| compound | symmetry | system | method | result | measured |
|---|---|---|---|---|---|
| HfZrSnS6 | - | sheet | r2SCAN+rVV10 | calculated widest gap near the Fermi level 1.105 eV; calculated gap between filled and empty levels 1.105 eV | - |
| Sb2SSeI2 | Pm | bromine at the sulfur position, 1 out of 4 | MGGAC | calculated widest gap near the Fermi level 1.409 eV; calculated gap between filled and empty levels 0.000 eV | - |
| MgCN2 | R-3m | Ga substituting for Mg, 25% Ga | LAK | calculated widest gap near the Fermi level 1.775 eV; calculated gap between filled and empty levels 0.000 eV | - |
| ordered W0.75Mo0.25S0.5Te1.5 | Pmm2 | neutral sulfur on the molybdenum site, calculated in a cell of 48 atoms | HSE06 | calculated widest gap near the Fermi level 0.327 eV; calculated gap between filled and empty levels 0.327 eV | - |
| scheelite lutetium vanadate | - | - | DD-r2SCANH | calculated widest gap near the Fermi level 4.769 eV; calculated gap between filled and empty levels 4.769 eV | LuVO4 (I41/amd): optical gap = 3.76 eV (at an unstated temperature, by optical absorption, on a single crystal) |
| Zr3GeO8 | Fmm2 | hydrogen at the oxygen position (4-fold site), 1 out of 16 | HSE06 | calculated widest gap near the Fermi level 3.939 eV; calculated gap between filled and empty levels 1.064 eV; net spin moment of the cell 1 μB; largest spin moment on one atom 0.264 μB | - |
| AgZn2AlO4 | I-42m | chlorine at the oxygen position, 1 out of 20 | HSE06 | calculated widest gap near the Fermi level 1.753 eV; calculated gap between filled and empty levels 0.000 eV | - |
| MgCd4Zn2Te7 | Imm2 | - | DD-r2SCANH | calculated widest gap near the Fermi level 2.027 eV; calculated gap between filled and empty levels 2.027 eV | - |